DFT results

MgBeSe2 [No. 156] / r2SCAN+rVV10 / theoretical band gap: 0.0 eV
LaOsO4 [P21/c] / HSE / theoretical band gap: 2.3 eV
Rb5K4Pt2C4I5 [No. 12] / HSE / theoretical band gap: 1.8 eV
RbYO2 [No. 166] / r²SCAN / theoretical band gap: 4.2 eV
Zn2V3O8 [No. 186] / HSE / theoretical band gap: 2.4 eV
CaY2S4 [Cmmm] / HSE / theoretical band gap: 1.2 eV
SrLa3Ni2O8 [No. 38] / r2SCAN+U / theoretical band gap: 0.6 eV
Bi4Fe2O9 [No. 1] / r2SCAN+rVV10 / theoretical band gap: 1.4 eV
rutile-type cobalt fluoride / HSE / theoretical band gap: 5.0 eV
rubidium niobate [No. 9] / HSE / theoretical band gap: 4.7 eV
CaSnN2 [No. 122] / HSE / theoretical band gap: 2.3 eV; vs observed: CaSnN2 (R-3m): band gap = 2.3 eV (UV-vis diffuse reflectance)
scandium phosphate [No. 88] / r²SCAN / theoretical band gap: 4.7 eV; vs observed: ScPO4 (I41/amd): optical gap = 7.5 eV (powder, exciton peak in VUV luminescence excitation spectrum)